| compound | space group | system | method | remark | average electron effective mass [m_e] | measured |
|---|---|---|---|---|---|---|
| AgCu2Cl3 | I-4m2 | - | GFN1-xTB (tight binding) | - | 0.60 | - |
| ordered In₀.₅Ga₀.₅AlO₃ | No. 146 | - | PBE | - | 0.30 | - |
| ScGaAl2O6 | P-3m1 | - | PBE | - | 0.43 | - |
| ordered Cd₀.₅Zn₀.₅WO₄ | No. 3 | +3% equibiaxial strain in (100) | PBEsol | doubtful | 2.17 | - |
| ScNbO₄ | No. 65 | [100]–[001] shear strain: +1.2% | SCAN | - | 0.87 | - |
| SnO₂ | No. 137 | - | GLLB-SC | - | 0.22 | SnO2 (P42/mnm): electron mass 0.3 m_e (density-of-states) |
| BaCu₂O₂ | No. 141 | -3% equibiaxial strain in (100) | LDA+U | - | 0.33 | - |
| ilmenite NaBiO₃ | - | [112̄0]–[11̄00] shear strain: +1.8% | PBEsol | - | 0.35 | - |
| ordered GaSe₀.₇₅S₀.₂₅ | No. 156 | -1.5% equibiaxial strain in (0001) | LDA | - | 0.18 | - |
| wurtzite ZnSe | - | - | MS2 | - | 0.12 | ZnSe (F-43m): electron mass 0.13 m_e |
| ordered In₁.₅Al₀.₅BN₃ | No. 8 | - | SCAN | - | 0.22 | - |
| BaIn2Te4 | - | sheet, on the lattice of BaBi2Te4 | PBEsol | - | 0.30 | - |
| ordered Ge₀.₂₅Si₀.₇₅C | No. 156 | 20 GPa | revPBE | - | 0.47 | - |
| CdInAlO₄ | No. 74 | - | optB86b-vdW | - | 0.21 | - |
| Si₆GeC₅ | No. 157 | [112̄0] axis strained uniaxially by -3% | LAK | - | 0.33 | - |
| PbCd₂I₆ | No. 160 | - | LDA | - | 0.36 | - |
| NaLiAl2O4 | C2/m | - | PBEsol | - | 0.44 | - |
| ordered Mo₀.₇₅W₀.₂₅S₂ | No. 25 | - | PBE+D3(BJ) | doubtful | 0.67 | - |
| Hf₂SiN₄ | No. 74 | - | PBEsol | - | 0.34 | - |
| Mg2ZnO3 | P-3m1 | +2% biaxial strain in the (0001) plane | revTPSS | - | 0.28 | - |
| antifluorite K₂Te | - | - | LDA | - | 0.28 | - |
| ordered Ge₂.₅Si₀.₅N₄ | No. 216 | -3% equibiaxial strain in (001) | PBE+D2 | - | 0.37 | - |
| LaYH₂O₄ | No. 6 | - | r2SCAN | - | 0.61 | - |
| Sc₄InB₂N₇ | No. 8 | - | PBE | - | 0.66 | - |